With GGA-PBEsol, we obtain for Cr4GaAlC2 (P-6m2) (+1% biaxial strain in the (0001) plane, other dimensions held) an electronic DOS in a window of about ±0.2 eV centered on the Fermi energy of 0.872 states/eV per atom.
Calculations on Au2AgSn (P-6m2) (on the lattice of Au2CuSn) with GGA-PBE yield an electronic DOS in a window of about ±0.2 eV centered on the Fermi energy of 0.346 states/eV per atom and an average electron speed at the Fermi level of 10.07 10⁵ m/s.
Calculations on orthorhombic PdNiSi2 (Pmn2_1) (+3% uniaxial strain along [001], other dimensions held) with LDA yield an electronic DOS in a window of about ±0.2 eV centered on the Fermi energy of 0.273 states/eV per atom, a strain-induced change in total energy of 9.345 meV per atom and a uniaxial stress (tension positive) of 7.391 GPa.
With r²SCAN+rVV10, we obtain for 1T-NbSe2 (-0.5% biaxial strain in the (0001) plane) an electronic DOS in a window of about ±0.2 eV centered on the Fermi energy of 0.579 states/eV per atom, an average electron speed at the Fermi level of 4.701 10⁵ m/s, a strain-induced change in total energy of 0.626 meV per atom and an average in-plane stress (tensile positive) of -0.757 GPa.
With GGA-PBE, we obtain for monoclinic CoPd (C2/m) (+0.5% biaxial strain in the (100) plane) a unit-cell edge length a of 8.909 Å, a b of 2.695 Å, a length of lattice vector c of 4.594 Å, a theoretical density of 10.23 g/cm^3, a mean nearest-neighbor separation of 2.545 Å and a shortest center-to-vertex distance in the Co coordination polyhedron of 2.467 Å.
With GGA-PBE, we obtain for tetragonal ReAl (P4/mmm) (on the lattice of MnAl) an electronic DOS in a window of about ±0.2 eV centered on the Fermi energy of 1.006 states/eV per atom, an average electron speed at the Fermi level of 6.063 10⁵ m/s, a second-order elastic constant C11 of 288.9 GPa, a second-order elastic constant C12 of 376.6 GPa, a second-order elastic constant C13 of 374.1 GPa and a second-order elastic constant C44 of 181.1 GPa.
With GGA-PBE, we obtain for tetragonal Ba2BiNbO6 (P4/mmm) a unit-cell edge length a of 4.325 Å, a length of lattice vector c of 8.646 Å, a theoretical density of 6.904 g/cm^3 and a mean nearest-neighbor separation of 2.267 Å.
Calculations on orthorhombic Ag2MnTlF7 (Imma) with PBE+U yield a net magnetic moment μ of 0.0 μB/atom.
Calculations on monoclinic ZrMoSe2Te2 (Cm) (+2% uniaxial strain along [001], other dimensions held) with PBE+D3(BJ) yield a mean nearest-neighbor separation of 2.660 Å, a shortest center-to-vertex distance in the Se coordination polyhedron of 2.527 Å and a distance from Se to its farthest first-shell neighbor of 2.645 Å.
With HSE06@PBE, we obtain for wurtzite CdS (P63mc) (-1.6% biaxial strain in the (0001) plane) a calculated electronic band gap of 2.0 eV. Measurements on unstrained CdS (greenockite, P63mc) find a band gap of 2.4 eV.
Calculations on BaCaFeNbO6 (F-43m) with AM05 (remark: not the ground state) yield a net magnetic moment μ of 0.5 μB/atom.
With PET-OMat-S (machine-learned potential), we obtain for orthorhombic Fe2Tl (Cmmm) (remark: not the ground state) a V/N of 16 Å3/atom.
With LDA, we obtain for cubic Al3In (Pm-3m) (+0.75% biaxial strain in the (111) plane) (remark: without LO-TO splitting) an ω_max(Γ) of 250 cm-1.
Calculations on monoclinic CaCdCl4 (C2/m) with PBE+D3(BJ) yield an E_form of -1.9 eV/atom.
With GGA-PBE, we obtain for BiNbTe2 (P-3m1) an E_form of -0.1 eV/atom.
With revPBE, we obtain for monoclinic PdTi3Ge2Si2 (Pm) an electronic DOS in a window of about ±0.2 eV centered on the Fermi energy of 0.731 states/eV per atom.
Calculations on CdBe5Se6 (P3m1) with PET-OMAD-S (machine-learned potential) yield a G_H of 38.71 GPa, a Hill Young's modulus E_H of 97.80 GPa, a second-order elastic constant C11 of 117.2 GPa, a second-order elastic constant C12 of 42.47 GPa, a second-order elastic constant C13 of 34.46 GPa and a second-order elastic constant C33 of 167.2 GPa.
With GGA-PBE, we obtain for hexagonal Li2MnMo3O8 (P6_3mc) a largest local spin magnetic moment μ_spin of 4.347 μ_B.
Calculations on hexagonal TaP (P-6m2) (at 2.5 GPa) with GGA-PBE yield an electronic DOS in a window of about ±0.2 eV centered on the Fermi energy of 0.141 states/eV per atom.
With PBE+D3, we obtain for Mg4Bi2BrCl (P2/m) (remark: doubtful: it includes the strain energy of another functional's geometry) an E_form of -0.7 eV/atom.
With GGA-PBE, we obtain for a two-dimensional crystal of BSb a lowest optical-branch frequency at the BZ center (negative for an imaginary mode) of 98.36 cm-1.
With GGA-PBE, we obtain for monoclinic LuScTa2O8 (Cm) a V/N of 15 Å3/atom.
With GGA-PBEsol, we obtain for trigonal SnSiC2 (P3m1) (+3% uniaxial strain along [1-100]) a unit-cell edge length a of 3.390 Å, a length of lattice vector c of 16.35 Å, a theoretical density of 5.329 g/cm^3, a mean nearest-neighbor separation of 1.970 Å, a shortest center-to-vertex distance in the Sn coordination polyhedron of 2.105 Å and a distance from Sn to its farthest first-shell neighbor of 2.200 Å.
Calculations on Na6SbBi (P-6m2) (+2% uniaxial strain along [0001], other dimensions held) with PET-MAD-S 1.6 (machine-learned potential) (remark: without LO-TO splitting) yield an ω_max(Γ) of 189 cm-1.
With MACE-MPA-0+D3(BJ) (machine-learned potential), we obtain for triclinic Mg3ZnSi4As8 (P1) a G_H of 22.76 GPa and a Hill Young's modulus E_H of 61.64 GPa.
Calculations on tetragonal CdZnTe2 (P-4m2) with Stillinger-Weber (force field) yield a second-order elastic constant C44 of 21.34 GPa, a Poisson's ratio (Voigt–Reuss–Hill average) of 0.316, an isotropic aggregate V_P of 3.579 km s⁻¹, a polycrystalline shear wave velocity of 1.855 km s⁻¹ and a Debye temperature (elastic) of 196.6 K.
Calculations on PbSnS2 (P4/mmm) with LDA yield a V/N of 24 Å3/atom.
With GGA-PBEsol, we obtain for rhombohedral TaCuAl10 (R-3) (-1% uniaxial strain along [0001]) an electronic DOS in a window of about ±0.4 eV centered on the Fermi energy of 0.414 states/eV per atom, a strain-induced change in total energy of 0.778 meV per atom and a uniaxial stress (tension positive) of -1.605 GPa.
Calculations on Pb3STe2 (P-3m1) with SevenNet-l3i5 (machine-learned potential) yield a bulk modulus of 41 GPa.
With PET-OMAD-S (machine-learned potential), we obtain for a sheet of Mo2SeTe3 (+1% uniaxial strain in its plane, at right angles to a shortest lattice vector) a strain-induced change in total energy of 0.942 meV per atom and a uniaxial stress (tension positive) of 0.883 N/m.
Calculations on MgCu2O3 (P3m1) (at 16 GPa) with SevenNet-l3i5 (machine-learned potential) yield a V/N of 11 Å3/atom. Measurements on MgCu2O3 (Pmmn) at ambient pressure find a volume of 9.94 Å³/atom (diffraction).
Calculations on Ni4GeSi3 (P21) (at 8 GPa) with GGA-PBEsol yield a V/N of 12 Å3/atom.